Computed values

formula  symmetry  system  method  remark  result  observed
TaNbO4  C2/m  interstitial H  the study of a defect (r2SCAN, against HSE06's band edges)  -  defect formation energy at mid-gap under the most favorable growth conditions 1.35 eV  -
Ta3SiC(130) surface  Cmcm  -  RPBE  -  Ead of N using RPBE -1.44 eV  -
DyBiBr6  R3  -  r2SCAN+rVV10  4f moments left out  net spin moment 0.0 Bohr magnetons per atom  -
Ti7TaN8  Fm-3m  -  r2SCAN  -  equilibrium crystal shape (ECS) elongation 1; flatness of the equilibrium crystal shape 1; proportion of the equilibrium particle surface occupied by the dominant facet type 100 %; weighted surface energy of the Wulff shape 1.504 J/m2; formation energy of a 5-nanometer particle -1.705 eV per atom  -
BaPd2Au3(10-10) surface  P6/mmm  slab: large  RPBE  -  Ead of S using RPBE -1.15 eV  -
MnO2  I4/m  -  HSE06  -  mean atomic volume 11 Å3/atom  volume 11.43 Å³/atom (diffraction)
Y3Pt2In3  P-62m  -  r2SCAN  -  density ρ 8.92 g/cm3; energy relative to competing phases 20 meV per atom; cohesive energy (E_coh) 4.87 eV per atom; DOS at EF 0.55 per eV per atom  -
Y2Bi2As2Se3  P-3m1  -  the RPA on parting layers (on PBEsol's orbitals, with r2SCAN+D4's spacing and relaxation)  -  RPA interlayer binding energy 22.0 meV/Å²  -
UAlGe2  P4/mmm  -  r2SCAN  -  density ρ 8.97 g/cm3; energy relative to competing phases -25 meV per atom; cohesive energy (E_coh) 4.56 eV per atom; DOS at EF 0.61 per eV per atom  -
scandium disilicate(010) surface  P-1  -  r2SCAN  -  adsorption energy for NH3 bound to a cationic metal or metalloid centre -1.26 eV  -
RbLaF4  Pnma  -  r2SCAN  -  density ρ 4.96 g/cm3; energy relative to competing phases -27 meV per atom; cohesive energy (E_coh) 5.37 eV per atom  -
Hf7ZrO16  P1  -  r2SCAN+rVV10  -  formation enthalpy -3.8 eV per atom  -
Mg2CdS3  Cmc21  -  HSE06  -  computed direct band gap 3.70 eV; computed band gap in the presence of spin-orbit coupling 3.67 eV  -
CoNi47Ge16  I4/mmm  -  r2SCAN  -  mean atomic volume 11 Å3/atom  -
CeIrCu  Imma  neutral V_Cu, copper-rich environment  r2SCAN  -  energy of formation 1.4 eV  -
Ba3Sn2O7  I4/mmm  -  HSE06  -  mean atomic volume 15 Å3/atom  -
Cr5N6  P63/mcm  -  r2SCAN  -  ΔE = E(FM) − E(lowest order, noncollinear included) 78 meV per magnetic atom  -
MnP-type PdGe  Pnma  -  PBEsol  -  bulk modulus 145 GPa  -
KNdCdTe3  Cmcm  (100) surface, atoms: as cut, against: water  band alignment (HSE06, as a correction to r2SCAN+rVV10)  a learned potential puts a cut that couldn't be used 0.06 J/m² lower  band-edge margin for hydrogen production at pH 7 with the HSE06 hybrid functional 1.32 eV; band-edge overpotential for oxygen evolution χ(O₂) at pH 7 (HSE06) -0.66 eV; limiting driving force for water splitting at pH 7 (HSE06) -0.66 eV  -
Nb6RuPd(201) surface  Pm-3  -  r2SCAN  -  E_vac − EF 4.0 eV  -
Sc7W12TcO48  P1  -  HSE06  -  computed band gap 1.7 eV  -
Y11Ir4Tl9  Cmmm  -  r2SCAN  -  net spin moment 0.0 Bohr magnetons per atom  -
InSnTe  R-3m  -  r2SCAN+rVV10  -  exfoliation energy (E_exf) 15.4 meV/Å²; monolayer ionization potential 4.88 eV; total magnetic moment per area of an isolated single layer 0 μB per nm²; computed offset of the lowest direct gap above the band gap Eg in a free-standing single layer 0.00 eV; computed bulk-to-monolayer band-gap widening 0.53 eV  -
Na2NiTiO4  P2/m  -  r2SCAN+U  -  formation energy of a surface O vacancy 5.16 eV  -
AgIn5Te8(001) surface  P-42m  -  r2SCAN+rVV10  -  valence band maximum below the vacuum level 5.1 eV  -
Y6WO12  R-3  -  r2SCAN  -  electron self-trapping energy 0.87 eV; self-trapped electron level depth 1.84 eV  -
magnesium zirconate  R3c  -  DD-r2SCANH with spin-orbit coupling  -  computed band gap 7.6 eV  -
Sc24Ge7N16S  P-6m2  NM calculation  r2SCAN  -  density ρ 4.58 g/cm3; cohesive energy (E_coh) 5.96 eV per atom; DOS at EF 0.249 per eV per atom  -
La3AgSnS7  P63  (0001) surface  r2SCAN+rVV10  -  surface formation energy 0.9 J/m2  -
magnesium dimolybdate  P21/c  -  an optimally tuned hybrid with spin-orbit coupling  -  computed band gap 6.5 eV  -
PbGeS2(010) surface  P21/c  -  r2SCAN+rVV10  -  surface formation energy 0.3 J/m2  -
Al2BiSb(110) surface  I-42d  -  r2SCAN+rVV10  -  valence band maximum below the vacuum level 4.8 eV  -